We ran PBEsol on Ba4 Mo5 O15 in P4/m and found that its V/N is 13.0 Å³/atom.
We ran r2SCAN on lithium arsenide in P63/mmc and found that its V/N is 15.9 Å³/atom. Experiment gives it a volume of 16.27 Å³/atom (diffraction).
When La3 Sb5 Zr1 in P63/mcm is calculated with r2SCAN+rVV10, the density is 7.24 g/cm3, the formation energy with respect to competing phases is -16 meV atom⁻¹, the cohesive energy is 4.88 eV/atom and the electronic DOS g(EF) is 0.35 per eV per atom.
We ran r2SCAN+rVV10, from the optical spectrum on Cu1 Na1 P1 in P63/mmc and found that its Drude plasma frequency is 5.23 eV.
When Hg2 Se4 Tl2 Zn1 in C2/c is calculated with r2SCAN+rVV10, the magnetic moment per atom is 0.00 Bohr magnetons per atom.
When Cs2 O7 Tl2 V2 in P3m1 is calculated with r2SCAN, the hole effective mass in the heaviest direction is 4.56 mₑ, the vertical energy spacing from the valence band edge to the next band below is 0.43 eV, the minimum energy separation to the next conduction band for states near the CBM is 0.00 eV and the minimum VB1–VB2 splitting over states near the VBM is 0.02 eV.
When Mg2 Pt2 Sb1 Sn1 in R3m is calculated with r2SCAN, for the best-conducting or the mean polarisation, the energy of the first plasmon for the polarisation of highest conductivity or averaged over polarisations is 2.54 eV.
We ran r2SCAN on Ca4 In1 Sb1 in Pmn21 and found that its magnetic moment per atom is 0.00 Bohr magnetons per atom.
We ran r2SCAN on rutile germanium dioxide and found that its density is 6.22 g/cm3, its formation energy with respect to competing phases is -472 meV atom⁻¹ and its cohesive energy is 5.00 eV/atom. When it is measured, the density is 6.239 g/cm³ (α, tetragonal, 293 K) and the cohesive energy is 4.9919 eV per atom (tetragonal, 0 K).
We ran r2SCAN on B1 Ge3 Nb2 Zr3 in Cmc21 and found that its formation energy from the elements is -0.59 eV/atom.
When Dy2 O1 S2 in Pnma is calculated with r2SCAN, the G is 40 GPa and the elastic modulus (E) is 104 GPa.
When F6 Na1 Sc1 Tl2 in Fm-3m is calculated with HSE06, the calculated Eg is 5.72 eV.
We ran r2SCAN on Au1 Pd2 Y1 in P4/mmm and found that its formation energy with respect to competing phases is 10 meV atom⁻¹ and its electronic DOS g(EF) is 0.18 per eV per atom.
We ran HSE06 on HgF·H2O in Cmmm and found that its calculated min. direct gap is 3.52 eV.
When Co2 Li1 O4 in P2/m is calculated with r2SCAN+U, the magnetic moment per atom is 0.00 Bohr magnetons per atom.
When F6 S2 Si1 Sn3 in P31m is calculated with r2SCAN+rVV10 with independent particles and HSE06's gap, at 589 nm, the birefringence Δn at 589 nm for a photon energy below the direct gap is 0.217 and the real part of the refractive index at 589 nm (provided the direct gap exceeds the photon energy) is 2.58.
We ran r2SCAN on Gd1 H4 Ir2 Th1 in Amm2 (remark: the magnetic order is undecided) and found that its magnetic moment per atom is 0.00 Bohr magnetons per atom.
When cesium tantalate in R3m is calculated with r2SCAN+rVV10, the density is 8.32 g/cm3 and the cohesive energy is 6.26 eV/atom.
We ran r2SCAN on Tc3 Ti1 in R-3m and found that its calculated Eg is 0.00 eV.
We ran r2SCAN+rVV10 on Cs2SBr4 in P4/mmm and found that its density is 3.61 g/cm3, its formation energy with respect to competing phases is 84 meV atom⁻¹ and its cohesive energy is 2.65 eV/atom.
When Al1 Cu1 Zn4 in P3m1 is calculated with r2SCAN, the density is 7.01 g/cm3, the formation energy with respect to competing phases is 74 meV atom⁻¹, the cohesive energy is 2.24 eV/atom and the electronic DOS g(EF) is 0.28 per eV per atom.
When TiNbS6 in Pm (element: Ti) is calculated with r2SCAN+U+V, the mean r2SCAN linear-response U is 5.25 eV and the mean extended Hubbard parameter V for metal–ligand pairs (r2SCAN, linear response) is 0.33 eV.
We ran r2SCAN on Li4 O5 Te1 in P-1 and found that its magnetic moment per atom is 0.00 Bohr magnetons per atom.
We ran PBEsol on Cu5 Si7 Y6 in P-62m and found that its formation energy from the elements is -0.76 eV/atom.
When rhombohedral antimony triiodide is calculated with r2SCAN+rVV10, the static relative permittivity is 16.8. Measurements on it find a static permittivity of 9.1 (at 375 MHz).
We ran r2SCAN+U on cuprous chromite in Pnma and found that its calculated Eg is 1.28 eV. Experiment gives CuCrO2 (R-3m) a band gap of 3.2 eV.
When Li1 O9 Tc1 V2 in P4/n is calculated with r2SCAN (remark: without LO-TO splitting), the highest optical phonon frequency at Γ is 1073 1/cm.
We ran r2SCAN on BaHoCu2O5 in P4/mmm (remark: 4f moments left out) and found that its highest magnetic moment on any atom is 0.64 μB, its saturation magnetization is 0.00 T, its spin polarization ratio at the Fermi energy (absolute value) is 0.0 % and its energetic preference for ferromagnetism over the lowest-lying alternative ordering is -70 meV per magnetic atom.
We ran r2SCAN on Cu1 Li3 in Fm-3m and found that its V/N is 15.1 Å³/atom.
We ran anisotropic Eliashberg theory in PBEsol on CsCl-type LiHg in Pm-3m and found that its Tc obtained by solving the anisotropic Eliashberg equations is 0.9 K.
We ran r2SCAN+rVV10 on Zn3PoBr4 in Cm and found that its V/N is 29.6 Å³/atom.
When Au2 Cd1 in Immm is calculated with PBEsol, the density is 15.81 g/cm3 and the electronic DOS g(EF) is 0.29 per eV per atom.